Calculated properties

crystal & space group & system & functional & remark & result & experiment \\
\hline
YFeIn & C2/m, monoclinic & - & GGA-PBEsol & - & density of states within about 0.2 eV of the Fermi level 0.750 states/eV per atom; spin polarisation near the Fermi level 23.68 %; largest spin moment on one atom 0.606 μB & - \\
Al3Mo2Cu & P4/mmm, tetragonal & biaxial ε_∥ = -1%, (001) plane & r2SCAN meta-GGA & - & volume 14.6 Å³/atom & - \\
ZrV2Te4 & Cm, monoclinic & - & r2SCAN meta-GGA & - & net moment 0.00 μB/atom & - \\
PbCd3S3Se & R3m, rhombohedral & external pressure of 6 GPa & HSE06 hybrid DFT & - & lattice constant a 4.097 Å; lattice constant c 42.91 Å; density 5.748 g/cm³; mean distance to the nearest neighbour 2.524 Å; shortest distance from Cd to its first shell of neighbours 2.479 Å; longest distance from Cd to its first shell of neighbours 2.568 Å & - \\
CaLaGa4 & F-43m, cubic & - & GGA-PBEsol & without LO-TO splitting & top optical phonon 217 cm-1 & - \\
Pb3Si13 & R3m & +1.5% uniaxial strain along [0001] & GGA-PBEsol & - & density of states within about 0.4 eV of the Fermi level 0.194 states/eV per atom; energy relative to the unstrained cell 1.855 meV/atom; uniaxial stress, positive in tension 1.601 GPa & - \\
Ir2NiSn & P4/mmm, tetragonal & - & optB88-vdW & - & density of states within about 0.2 eV of the Fermi level 0.980 states/eV per atom; mean Fermi velocity 2.833 10⁵ m/s & - \\
Sc5PSe4 & I4/m, tetragonal & uniaxial [100] strain of -0.8% & r2SCAN meta-GGA & - & volume 20.1 Å³/atom & - \\
MoPd8 & I4/mmm, tetragonal & biaxial ε_∥ = -0.75%, (001) plane & GGA-PBEsol & doubtful: the average over energy may be far from the value at the Fermi level itself, and can even change the other way & density of states within about 0.2 eV of the Fermi level 0.881 states/eV per atom & - \\
YAs & Pm-3m & on the lattice of YSb & rMS-RPBEl & doubtful & mean Fermi velocity 3.921 10⁵ m/s & - \\
SrAl2ZrO6 & R32, rhombohedral & with the lattice vectors of BaAl2ZrO6 & PBE0-1/3 & - & calculated smallest direct gap 6.516 eV & - \\
Hf2ZrNi4Si4 & Immm, orthorhombic & uniaxial [001] strain of +2% & GGA-PBEsol & - & volume 13.9 Å³/atom & - \\
Pt2ZnGa2 & P-3m1, trigonal & - & HSE06 hybrid DFT & - & calculated band gap 0.00 eV & - \\
Ta4Ni3 & P6/mmm, hexagonal & - & HSE06 hybrid DFT & - & density of states within about 0.2 eV of the Fermi level 0.656 states/eV per atom; shear modulus (Hill average) 129.0 GPa; Young's modulus (Hill average) 325.4 GPa; elastic constant C11 433.9 GPa; elastic constant C12 120.2 GPa; elastic constant C13 126.8 GPa & - \\
SnTe2 & I4/mcm, tetragonal & - & r2SCAN-L & - & energy of formation -0.10 eV/atom & - \\
Mg2Ir2Ga3 & C2/m & - & GGA-PBEsol & - & density of states within about 0.2 eV of the Fermi level 0.380 states/eV per atom & - \\
Ta4AuC2As & P-6m2, hexagonal & - & TM & - & energy of formation -0.57 eV/atom & - \\
SiSn & P3m1, trigonal & - & GFN1-xTB (tight binding) & - & volume 27.5 Å³/atom & - \\
MgCoGe & P4/nmm, tetragonal & - & HSE06 hybrid DFT & - & elastic constant C33 167.0 GPa; elastic constant C44 24.22 GPa; Poisson's ratio (Hill average) 0.297; longitudinal speed of sound in a polycrystal 5.379 km/s; transverse speed of sound in a polycrystal 2.888 km/s; elastic Debye temperature 388.0 K & - \\
Co6Fe3Al2In & Immm & -0.75% uniaxial strain along [100] & GGA-PBEsol & - & lattice constant a 4.000 Å; lattice constant b 5.778 Å; lattice constant c 12.09 Å; density 8.200 g/cm³; mean distance to the nearest neighbour 2.420 Å; shortest distance from In to its first shell of neighbours 2.527 Å & - \\
stannite Cu2ZnGeSe4 & I-42m, tetragonal & external pressure of 0.5 GPa & r2SCAN meta-GGA & - & volume 21.6 Å³/atom & Cu2ZnGeSe4 (I-42m) at ambient pressure: volume 21.73 Å³/atom (diffraction) \\
Ge3Si3C4 & R3m & at 4 GPa & r2SCAN+rVV10 & - & lattice constant a 2.890 Å; lattice constant c 51.84 Å; density 4.652 g/cm³; mean distance to the nearest neighbour 1.962 Å; shortest distance from C to its first shell of neighbours 1.739 Å; longest distance from C to its first shell of neighbours 1.966 Å & - \\
Nb15Mn & Cmmm, orthorhombic & - & MACE-MPA-0 (machine-learned potential) & without LO-TO splitting & top optical phonon 228 cm-1 & - \\
Zn2CdPb4STe6 & Cm, monoclinic & - & SOGGA11-X & - & calculated smallest direct gap 2.828 eV & - \\
SrNi2Si2 & I4/mmm & - & r2SCAN+rVV10 & - & density of states within about 0.2 eV of the Fermi level 0.552 states/eV per atom & - \\
BaMgZn2 & R3m & -2% uniaxial strain along [0001] & r2SCAN meta-GGA & doubtful & energy relative to the unstrained cell 1.702 meV/atom & - \\
Fe2Ni & P-3m1, trigonal & - & EAM (force field) & - & volume 11.6 Å³/atom & - \\
LuFeNS & P4/mmm, tetragonal & - & rSCAN & not the ground state; doubtful: the run may have ended in a false, metastable or unconverged electronic or spin state & density of states within about 0.2 eV of the Fermi level 0.689 states/eV per atom; mean Fermi velocity 2.399 10⁵ m/s; spin polarisation near the Fermi level -84.62 % & - \\
Sr4AuIn3 & Pmm2, orthorhombic & - & r2SCAN+rVV10 & - & density of states within about 0.2 eV of the Fermi level 0.640 states/eV per atom & - \\
La4PSe3 & I4/mmm & +0.75% biaxial strain in the (001) plane & GGA-PBEsol & - & calculated band gap 0.00 eV & - \\
LaCrCl2F4 & I4/mmm & spins alternating (101) planes & PBE0 & - & net moment 0.00 μB/atom & - \\
Pb2Cd2S3Se & R3m & - & MACE-MPA-0+D3(BJ) (machine-learned potential) & - & volume 23.4 Å³/atom & - \\